{"formula": "Pb₂(BF₄)F₃", "sg": "R3̄m", "xc": "r2SCAN+rVV10", "calculated energy gap [eV]": 4.16}
{"formula": "Ba₂Pt", "sg": "P3̄m1", "xc": "r2SCAN+rVV10", "calculated energy gap [eV]": 0.00}
{"formula": "Ge₁₁MoTe₈Se₄", "sg": "P3m1", "xc": "hybrid DFT (HSE06)", "calculated energy gap [eV]": 0.00}
{"formula": "RbScF₄", "sg": "Cmc2₁", "xc": "hybrid DFT (HSE06)", "calculated energy gap [eV]": 8.70}
{"formula": "SnGe₉", "sg": "I4̄", "xc": "hybrid DFT (HSE06)", "calculated energy gap [eV]": 0.56, "measured": "Ge0.9Sn0.1 (alloy, Fd-3m): smallest direct gap 0.53 eV (film, 59 nm, 82 K, photovoltage spectroscopy)"}
{"formula": "Na₂MnTeO₆", "sg": "P3̄1c", "xc": "hybrid DFT (HSE06)", "calculated energy gap [eV]": 4.39}
{"formula": "MnAl₃₀HfO₄₈", "sg": "P1", "xc": "hybrid DFT (HSE06)", "calculated energy gap [eV]": 4.55}
{"formula": "BaLa₂O₄", "sg": "R3̄m", "xc": "hybrid DFT (HSE06)", "calculated energy gap [eV]": 4.40}
{"formula": "YScSe₃", "sg": "Fddd", "xc": "DD-r2SCANH with spin-orbit coupling", "calculated energy gap [eV]": 1.64}
{"formula": "magnesium indium selenide", "sg": "Imma", "xc": "an optimally tuned hybrid with spin-orbit coupling", "calculated energy gap [eV]": 1.23}
{"formula": "RhIrPt", "sg": "Cmcm", "xc": "DFT (r2SCAN)", "calculated energy gap [eV]": 0.00}
{"formula": "K₇CuSi₈", "sg": "Pa3̄", "xc": "DFT (r2SCAN)", "calculated energy gap [eV]": 1.46}